DFT results

Q: What does PBEsol0 give for zinc-blende CdSe (space group F-43m)?
A: The theoretical band gap is 1.85 eV.
Experimentally, it has a band gap of 1.7 eV (zincblende, 300 K).

Q: What does PBE+D3(BJ) give for ordered Sn<sub>0.5</sub>Ge<sub>0.5</sub>O<sub>2</sub> (space group I-4m2) (-1.2% uniaxial strain along [001])?
A: The strain energy per atom is 0.699 meV/atom and the σ (uniaxial, tension positive) is -1.540 GPa.

Task: estimate the rVV10 result for ordered W<sub>0.25</sub>Mo<sub>0.75</sub>O<sub>3</sub> (space group Pm) (+2% uniaxial strain along [100]).
Answer: longest O bond length in the first coordination shell 1.967 Å and avg. transverse strain ε<sub>T</sub> -0.601 %

Q: What does DFT-LDA give for Cd3ZnSe2Te2 (space group Cm) (-3% uniaxial strain along [001], other dimensions held)?
A: The m<sub>e</sub>* is 0.06 m0.

Task: estimate the r²SCAN result for SnSi5C6 (space group C2) (+2.4% biaxial strain in the (100) plane).
Answer: longest C bond length in the first coordination shell 2.149 Å and strain along the (100) plane normal -0.639 %

Q: What does GGA-PBEsol give for MnFeNi6 (space group Fm-3m)?
A: The a-axis length is 7.001 Å, the volumetric mass density is 8.961 g/cm3, the avg. NN distance r<sub>NN</sub> is 2.475 Å, the min. Mn–1NN distance is 2.475 Å and the longest Mn bond length in the first coordination shell is 2.475 Å.

Task: estimate the MACE-MPA-0 (machine-learned potential) result for ordered HfSi<sub>0.5</sub>Ge<sub>0.5</sub>O<sub>4</sub> (space group Pmmm).
Answer: atomic volume 10.9 Å³ per atom

Q: What does PET-OMAD-S (machine-learned potential) give for InGaAl2Sb4 (space group Pmm2) (at 4 GPa) (remark: without LO-TO splitting)?
A: The maximum zone-center phonon frequency (no LO-TO splitting) is 338 cm-1.

Q: What does r²SCAN give for ordered Mg<sub>0.5</sub>Cd<sub>0.5</sub>Se<sub>0.25</sub>Te<sub>0.75</sub> (space group Cm) (-1.6% uniaxial strain along [001])?
A: The a-axis length is 16.68 Å, the unit cell dimension b is 4.555 Å, the c-axis lattice parameter is 7.689 Å, the volumetric mass density is 4.702 g/cm3, the avg. NN distance r<sub>NN</sub> is 2.711 Å and the min. Se–1NN distance is 2.635 Å.

Task: estimate the PBE+D3(BJ) result for ordered WS<sub>1.5</sub>Te<sub>0.5</sub> (space group Pmc2<sub>1</sub>).
Answer: bulk modulus B<sub>0</sub> 59 GPa

Task: estimate the MACE-MPA-0 (machine-learned potential) result for LiNbS<sub>3</sub> (space group R-3c).
Answer: lowest ω<sub>opt</sub>(Γ) (< 0 if imaginary) -142.7 cm-1

Task: estimate the PET-OMat-S (machine-learned potential) result for Ti<sub>3</sub>NbSi<sub>2</sub>Ge<sub>2</sub> (space group Pmmm) (at 16 GPa).
Answer: atomic volume 14.2 Å³ per atom

Q: What does r²SCAN give for antiperovskite Mn<sub>3</sub>GaC (space group Pm-3m) (spins ferromagnetic) (remark: doubtful: it includes the strain energy of another functional's geometry)?
A: The formation energy per atom is -0.08 eV atom⁻¹.

Q: What does HSE give for perovskite cesium cadmium fluoride (-2.4% biaxial strain in the (001) plane, other dimensions held)?
A: The theoretical min. direct gap is 7.065 eV.

Task: estimate the PBE+D3(BJ) result for ordered BiOI<sub>0.5</sub>Cl<sub>0.5</sub> (space group Pmn2<sub>1</sub>).
Answer: theoretical band gap 2.08 eV
Experiment gives BiOI0.5Cl0.5 (alloy, P4/nmm) a band gap of 1.86 eV (optical absorption edge).

Task: estimate the GGA-PBEsol result for BiRuFe<sub>2</sub>O<sub>6</sub> (space group R3).
Answer: atomic volume 11.3 Å³ per atom

Q: What does GGA-PBEsol give for wurtzite mercury telluride (-0.75% biaxial strain in the (11-20) plane) (remark: without LO-TO splitting)?
A: The maximum zone-center phonon frequency (no LO-TO splitting) is 137 cm-1.
In experiments on HgTe (zinc blende, F-43m), the highest zone-centre phonon is 116 cm⁻¹ (film, 1.5 K, resonant Raman scattering).

Q: What does rSCAN give for ordered AlSe<sub>0.5</sub>S<sub>0.5</sub> (space group P-6m2) (P-6m2 order with 0% unlike pairs) (remark: doubtful: it includes the strain energy of another functional's geometry)?
A: The formation energy per atom is -0.93 eV atom⁻¹.

Q: What does rev-vdW-DF2 give for Ga<sub>2</sub>InB<sub>3</sub>As<sub>6</sub> (space group P3m1)?
A: The formation energy per atom is 0.23 eV atom⁻¹.

Task: estimate the PBE+U result for TlCuNiO<sub>2</sub> (space group Pnma).
Answer: formation energy per atom -0.59 eV atom⁻¹

Task: estimate the Tersoff (force field) result for 18H-silicon carbide (+2% biaxial strain in the (11-20) plane).
Answer: strain energy per atom 13.88 meV/atom and mean in-plane stress (negative in compression) 10.63 GPa

Q: What does GGA-PBEsol give for Ce<sub>4</sub>Se<sub>3</sub>O<sub>4</sub> (space group Amm2) (on the lattice of La4Se3O4)?
A: The highest spin moment of any atom is 0.908 Bohr magnetons.

Q: What does RPBE give for ordered Zr<sub>0.25</sub>Ti<sub>0.75</sub>Si<sub>2</sub> (space group C222) (+1.5% biaxial strain in the (001) plane, other dimensions held)?
A: The density of electronic states g(E) within roughly 0.4 eV on either side of the Fermi level is 0.374 states/eV per atom.

Q: What does r²SCAN give for wurtzite gallium arsenide (space group P6<sub>3</sub>mc) (-1.5% uniaxial strain along [11-20])?
A: The theoretical min. direct gap is 0.925 eV.
Measurements on unstrained GaAs (zincblende, F-43m) find a band gap of 1.42 eV (300 K, spectroscopic ellipsometry).

Q: What does SCAN give for B4 magnesium oxide (+0.8% uniaxial strain along [11-20])?
A: The theoretical band gap is 4.09 eV.
As measured, unstrained MgO (rock salt, Fm-3m) has a band gap of 7.83 eV.

Task: estimate the GGA-PBE result for LiInOTe (space group Pmm2).
Answer: bulk modulus B<sub>0</sub> 35 GPa

Task: estimate the PET-MAD-S 1.6 (machine-learned potential) result for Pb<sub>2</sub>MgS<sub>3</sub> (space group P-3m1).
Answer: lowest ω<sub>opt</sub>(Γ) (< 0 if imaginary) 31.42 cm-1

Task: estimate the WC result for cubic LaCuO<sub>3</sub> (started as P4/mmm) (remark: doubtful: it includes the strain energy of another functional's geometry).
Answer: formation energy per atom -2.07 eV atom⁻¹

Task: estimate the HSE06@PBE result for forsterite (Mg2SiO4) (space group Pnma) (at 6 GPa).
Answer: theoretical min. direct gap 6.944 eV
Measurements on Mg2SiO4 (forsterite, Pnma) at ambient pressure find a band gap of 8.7 eV (300 K, normal-incidence specular reflectance).

Task: estimate the GGA-PBE result for LaLuH<sub>6</sub> (space group R-3m) (on the lattice of LaCeH6).
Answer: avg. NN distance r<sub>NN</sub> 2.269 Å and average of the 8 shortest interatomic distances from the Lu site 2.291 Å

Task: estimate the PET-OMat-S (machine-learned potential) result for AuCuPdSn (space group P3m1).
Answer: atomic volume 19.2 Å³ per atom

Task: estimate the HSE result for SrRuO3 (space group Imma).
Answer: highest spin moment of any atom 1.143 Bohr magnetons
Experiment gives SrRuO3 (Pnma) an ordered moment of 1.4 μB (for Ru, neutron powder diffraction).